First-principles data

Compound  Space group  Case  lab value  Method  Remark  Result
Pb3CoTa2O9  Cmm2  -  -  PBE+U  -  cell length a 5.821 angstrom; unit-cell edge length b 17.57 angstrom; unit-cell parameter c 4.048 angstrom
IrPdGe  No. 194  constrained to the IrNiGe lattice  -  DFT-PBEsol  -  average distance from each atom to its closest neighbor 2.449 angstrom; mean distance between the palladium site and the 3 closest atoms 2.326 angstrom
hcp Hf  No. 194  under biaxial strain of -0.75% in the (10-10) plane  unstrained Hf (P63/mmc): volume 22.35 Å³/atom (diffraction)  DFT-PBEsol  -  volume per atom 21 Å^3/atom
Sn3Ge3Si2  No. 25  uniaxially strained by +1% along [010]  -  DFT-PBEsol  -  largest Si–ligand distance in the first coordination shell 2.601 angstrom; average transverse strain -0.234 %
Sn3Ge4C  No. 156  under biaxial strain of -2.25% in the (10-10) plane  -  DFT (LDA)  -  volume per atom 22 Å^3/atom
Hf2Nb2TiC5  R3m  -  -  SevenNet-l3i5 (machine-learned potential)  -  modulus of rigidity (Hill average) 168.5 GPa; VRH-averaged elastic modulus E 415.6 GPa; elastic constant C11 476.0 GPa; elastic constant C12 143.5 GPa; elastic constant C13 161.4 GPa; elastic constant C33 450.4 GPa
GaAlO3  No. 146  -  -  LAK  doubtful: it includes the strain energy of another functional's geometry  formation energy -2.7 eV/atom
CaLaAuSi3  No. 38  under biaxial strain of -0.75% in the (001) plane  -  DFT-PBE  doubtful  density of electronic states g(E) within roughly 0.4 eV on either side of the Fermi level 0.409 states/eV per atom
TiTaAl2  No. 139  -  -  PET-OMat-S (machine-learned potential)  -  incompressibility 137 GPa
Cr2Te3  No. 163  under biaxial strain of +2% in the (0001) plane  unstrained Cr2Te3 (P-31c): density 7 g/cm³; unstrained Cr2Te3 (trigonal, Cr-deficient NiAs-type, P-31c): a = 6.814, c = 12.073 Å (diffraction)  DFT-PBEsol  -  cell length a 6.897 angstrom; unit-cell parameter c 11.73 angstrom; density 6.691 g/cm³; average distance from each atom to its closest neighbor 2.698 angstrom; min. Te–1NN distance 2.694 angstrom; largest Te–ligand distance in the first coordination shell 2.758 angstrom
TiS  F-43m  -  TiS (P63/mmc): formation enthalpy -282.1 kJ/mol, or -1.462 eV/atom (298.15 K)  DFT (r2SCAN)  doubtful: it includes the strain energy of another functional's geometry  formation energy -1.1 eV/atom
AgSe3  No. 229  -  -  PET-OMat-S (machine-learned potential)  -  modulus of rigidity (Hill average) 16.07 GPa; VRH-averaged elastic modulus E 44.87 GPa; elastic constant C11 114.8 GPa; elastic constant C12 50.60 GPa; elastic constant C44 9.71 GPa; VRH Poisson's ratio 0.396